{"formula": "Ni2Zn2SbAs", "sg": "P4mm", "case": "-1.5% uniaxial strain along [001], other dimensions held", "xc": "PET-OMat-S (machine-learned potential)", "remark": "without LO-TO splitting", "maximum zone-center phonon frequency (no LO-TO splitting) [cm⁻¹]": 232}
{"formula": "NiPdPtCo", "sg": "Pm, no. 6", "xc": "PET-OMat-S (machine-learned potential)", "remark": "without LO-TO splitting", "maximum zone-center phonon frequency (no LO-TO splitting) [cm⁻¹]": 237}
{"formula": "GaInSb₂", "sg": "P3m1, no. 156", "xc": "PBEsol", "remark": "without LO-TO splitting", "maximum zone-center phonon frequency (no LO-TO splitting) [cm⁻¹]": 205}
{"formula": "LiKGe₂", "sg": "Imm2, no. 44", "xc": "PBEsol", "remark": "without LO-TO splitting", "maximum zone-center phonon frequency (no LO-TO splitting) [cm⁻¹]": 314}
{"formula": "TaTiSi2", "sg": "Cmmm", "case": "-1% biaxial strain in the (001) plane", "xc": "PET-OMat-S (machine-learned potential)", "remark": "without LO-TO splitting", "maximum zone-center phonon frequency (no LO-TO splitting) [cm⁻¹]": 378}
{"formula": "α-Ga₂O₃", "sg": "R3̄c, no. 167", "xc": "PBE", "remark": "without LO-TO splitting", "maximum zone-center phonon frequency (no LO-TO splitting) [cm⁻¹]": 643, "experiment": "Ga2O3 (corundum, R-3c): highest zone-centre phonon = 686.7 cm⁻¹ (film, Raman scattering)"}
{"formula": "HfTiGe2Si2", "sg": "F222", "xc": "MACE-MPA-0 (machine-learned potential)", "remark": "without LO-TO splitting", "maximum zone-center phonon frequency (no LO-TO splitting) [cm⁻¹]": 307}
{"formula": "SnGeO₄", "sg": "I4̄m2, no. 119", "case": "-1.2% uniaxial strain along [001]", "xc": "r2SCAN", "remark": "without LO-TO splitting", "maximum zone-center phonon frequency (no LO-TO splitting) [cm⁻¹]": 813}
{"formula": "In2PAs", "sg": "P3m1", "case": "-1.5% uniaxial strain along [0001]", "xc": "PBEsol", "remark": "without LO-TO splitting", "maximum zone-center phonon frequency (no LO-TO splitting) [cm⁻¹]": 306}
{"formula": "Al₂SeS", "sg": "P3̄m1, no. 164", "case": "on the lattice of Ga2SeS", "xc": "PET-OMAD-S+D3(BJ) (machine-learned potential)", "remark": "without LO-TO splitting", "maximum zone-center phonon frequency (no LO-TO splitting) [cm⁻¹]": 478}
{"formula": "ZrHfO₄", "sg": "Pc, no. 7", "case": "-1.6% biaxial strain in the (001) plane", "xc": "PET-OMAD-S (machine-learned potential)", "remark": "without LO-TO splitting", "maximum zone-center phonon frequency (no LO-TO splitting) [cm⁻¹]": 729}
{"formula": "Zn₃CdS₃Se", "sg": "R3m, no. 160", "case": "+2% biaxial strain in the (0001) plane", "xc": "PBEsol", "remark": "without LO-TO splitting", "maximum zone-center phonon frequency (no LO-TO splitting) [cm⁻¹]": 292}
{"formula": "NiAgCo₆", "sg": "P6̄m2, no. 187", "xc": "PET-OMat-S (machine-learned potential)", "remark": "without LO-TO splitting", "maximum zone-center phonon frequency (no LO-TO splitting) [cm⁻¹]": 279}
{"formula": "CdCaCl₄", "case": "2D form, -1.5% uniaxial strain in its plane, at right angles to a shortest lattice vector", "xc": "PBE", "remark": "without LO-TO splitting", "maximum zone-center phonon frequency (no LO-TO splitting) [cm⁻¹]": 269}
{"formula": "B2 ZrRu", "sg": "Pm-3m", "case": "at 10 GPa", "xc": "PET-OMAD-S (machine-learned potential)", "remark": "without LO-TO splitting", "maximum zone-center phonon frequency (no LO-TO splitting) [cm⁻¹]": 204}
{"formula": "4H-Si", "sg": "P6₃/mmc, no. 194", "xc": "GFN1-xTB (tight binding)", "remark": "without LO-TO splitting", "maximum zone-center phonon frequency (no LO-TO splitting) [cm⁻¹]": 440, "experiment": "Si (diamond cubic, Fd-3m): highest zone-centre phonon = 520 cm⁻¹ (single crystal, micro-Raman)"}
{"formula": "BaPbSn2Se6", "sg": "P4/mmm", "xc": "SevenNet-l3i5 (machine-learned potential)", "remark": "without LO-TO splitting", "maximum zone-center phonon frequency (no LO-TO splitting) [cm⁻¹]": 236}
{"formula": "CuPt-ordered GaInAs₂", "sg": "R3m, no. 160", "case": "-2% biaxial strain in the (0001) plane", "xc": "PBEsol", "remark": "without LO-TO splitting", "maximum zone-center phonon frequency (no LO-TO splitting) [cm⁻¹]": 250}
{"formula": "Co₈NbTa₂Ti", "sg": "P3m1, no. 156", "xc": "SevenNet-l3i5 (machine-learned potential)", "remark": "without LO-TO splitting", "maximum zone-center phonon frequency (no LO-TO splitting) [cm⁻¹]": 325}
{"formula": "NiCoFe₂", "sg": "Pmma, no. 51", "xc": "SevenNet-l3i5 (machine-learned potential)", "remark": "without LO-TO splitting", "maximum zone-center phonon frequency (no LO-TO splitting) [cm⁻¹]": 272}
{"formula": "TlCsFBr", "sg": "P4mm, no. 99", "xc": "LDA", "remark": "doubtful; without LO-TO splitting", "maximum zone-center phonon frequency (no LO-TO splitting) [cm⁻¹]": 234}
{"formula": "Bi₂Mg₂Ca", "sg": "P3̄m1, no. 164", "xc": "PBEsol", "remark": "without LO-TO splitting", "maximum zone-center phonon frequency (no LO-TO splitting) [cm⁻¹]": 233}
{"formula": "Mo₂S₂SeTe", "sg": "P3m1, no. 156", "case": "-1% uniaxial strain along [0001]", "xc": "PET-MAD-S 1.6+D3(BJ) (machine-learned potential)", "remark": "without LO-TO splitting", "maximum zone-center phonon frequency (no LO-TO splitting) [cm⁻¹]": 430}
{"formula": "RuCoAl2", "sg": "P4/mmm", "case": "-0.8% biaxial strain in the (001) plane", "xc": "SevenNet-l3i5 (machine-learned potential)", "remark": "without LO-TO splitting", "maximum zone-center phonon frequency (no LO-TO splitting) [cm⁻¹]": 345}